Computed values

In experiments on Al (Fm-3m), the volume is 16.41 Å³/atom (diffraction).
Task: estimate the HSEsol result for face-centered cubic aluminium.
Answer: volume 16.0 Å^3/atom